| compound | symmetry | case | method | result | lab value |
|---|---|---|---|---|---|
| CdZn4Se5 | I-4m2 | - | HSE06 | calculated least direct gap 2.17 eV | Cd0.2Zn0.8Se (alloy, zincblende, F-43m): band gap 2.37 eV (film, 300 K, spectroscopic ellipsometry) |
| CuPt-ordered Ga0.5Al0.5As | - | - | HSEsol, of the electrons alone, at long wavelengths | birefringence 0.013; refractive index 3.074 | - |
| RbLiO | Pnma | - | perturbation theory for the Raman spectrum (r2SCAN, on optB86b-vdW's modes) | scattering efficiency of the strongest Raman line above 50 cm⁻¹ 34.1 10⁻⁹ per cm and steradian; scattering efficiency of all the Raman lines above 50 cm⁻¹, longitudinal ones aside 102.9 10⁻⁹ per cm and steradian; share of the strongest Raman line in the spectrum's area 33 % | - |
| BeZnTe2 | P-4m2 | - | Boltzmann equation in r2SCAN+rVV10 | share of the lattice thermal conductivity that is tunnelling between modes at 300 K by the Boltzmann equation in r2SCAN 0.19 %; ratio of the lattice thermal conductivity in r2SCAN with dispersion forces at 300 K in the best direction to that in the worst 1.2; lattice thermal conductivity in r2SCAN with dispersion forces at 300 K in the worst direction 18.86 W/(m K); mean width of the phonons, as a share of their frequency, in r2SCAN with dispersion forces at 300 K 0.5 %; mean lattice thermal conductivity at 300 K by the Boltzmann equation in r2SCAN 21.38 W/(m K) | - |
| Nb4BeC2 | Cmcm | - | r2SCAN with the coupling to phonons | Sommerfeld coefficient γ in r2SCAN, with any correction for spin-orbit coupling 7.77 mJ/(mol K²) | - |
| (20-5) GeSb3Te6 surface | P2_1/m | - | r2SCAN+rVV10 | surface energy 0.21 J/m² | - |
| TaLi2N2F | P-3m1 | - | HSE06 | calculated least direct gap 3.02 eV | - |
| Sb2TeS2 | C2/m | - | derived from AMSET without the carriers' screening of phonons (r2SCAN's bands fitted to HSE06's, with spin-orbit coupling), and from the phonons' Boltzmann equation (r2SCAN+rVV10) | peak figure of merit with electrons at 600 K for the lattice scaled from 300 K 0.37 | - |
| ordered Mg0.25Zn0.75Te | I-42m | - | r2SCAN+rVV10 | formation energy -0.64 eV per atom | - |
| IrZr | Cmcm | - | r²SCAN | formation energy -0.97 eV per atom | - |
| ZrLi2Cl6 | P-31m | - | r2SCAN+rVV10 | calculated band gap 3.95 eV | - |
| Sr3Ga2O6 | I4/mmm | - | r2SCANh, of the electrons alone, at long wavelengths | birefringence 0.063; refractive index 1.900 | - |
| alpha-Hf2O9P2 | - | - | DD-r2SCANH with spin-orbit coupling | excess of the least direct gap over the band gap by DD-r2SCANH 0.19 eV | - |
| AlNi3O6 | P2_1/m | - | r²SCAN | bulk modulus 144 GPa | - |
| Sr2BeSi2O7 | P-421m | (201) surface | r²SCAN | surface energy 0.99 J/m² | - |
| Co3Ni8 | C2/m | - | the RPA on the volume (on r2SCAN's orbitals) | volume by the RPA 10.94 Å³ per atom | - |
| Ga2ZnGeN4 | Pmn2_1 | - | r2SCAN+rVV10 | density 6.14 g/cm³; energy above competing phases -2 meV/atom; cohesive energy 4.43 eV/atom | - |
| AlInCu2Te4 | I-4 | - | r²SCAN | net magnetic moment 0.00 μB per atom | - |
| Bi4O7 | P-1 | - | HSE06 | static dielectric constant 36.8 | - |
| NiZr3As2 | Pnma | - | G0W0 from r2SCAN | lifetime of electrons at 2 eV by G0W0 6.8 fs; inelastic mean free path of electrons at 2 eV by G0W0 1.7 nm; inelastic mean free path of electrons at 5 eV by G0W0 0.4 nm; lifetime of holes at 2 eV by G0W0 5.7 fs; inelastic mean free path of holes at 2 eV by G0W0 0.6 nm | - |
| Ba2Pd3 | Cmce | (041) surface | r²SCAN | surface energy 0.75 J/m² | - |
| Bi2Sr3O | Cmcm | - | r²SCAN | bulk modulus 37 GPa | - |
| Cu2HgGeTeSe3 | Cm | - | HSE06 | formation energy -0.32 eV per atom | - |
| chalcopyrite GaLiTe2 | - | temperature: 600, carriers: electrons, doping: 19 | r2SCAN's bands with HSE06's correction to the gap (with spin-orbit coupling) | calculated band gap with spin-orbit coupling 2.28 eV | GaLiTe2 (chalcopyrite, I-42d): band gap 2.31 eV |
| InRbTe2 | I4/mcm | - | r2SCAN+rVV10 | formation energy -0.89 eV per atom | - |
| Mg7Pt2Au2 | Imm2 | - | r2SCAN, for the best-conducting or the mean polarisation | energy of the lowest plasmon for the best-conducting or the mean polarisation 9.89 eV | - |
| CrAgO4 | P-1 | - | r2SCAN+U | density 4.39 g/cm³; energy above competing phases 41 meV/atom | - |
| rocksalt InN | Fm-3m | - | strained cells' stresses (r2SCAN) | longitudinal modulus, as AMSET was given it 332 GPa | - |
| Sr5Ta4O15 | P-3c1 | - | r²SCAN | net magnetic moment 0.00 μB per atom | - |
| Mg3TeO6 | R-3 | - | r2SCAN+rVV10 | lowest optical vibration 153 cm⁻¹; highest vibration at Γ, with the longitudinal shift 816 cm⁻¹; total width of the hyperbolic ranges 186 cm⁻¹; lowest polar vibration 285 cm⁻¹ | - |
| (021) AuTh3 surface | Cmcm | - | r2SCAN+rVV10 | surface energy 1.47 J/m² | - |
| CuRbBr2 | C2/c | - | HSE06 | calculated band gap 3.52 eV | - |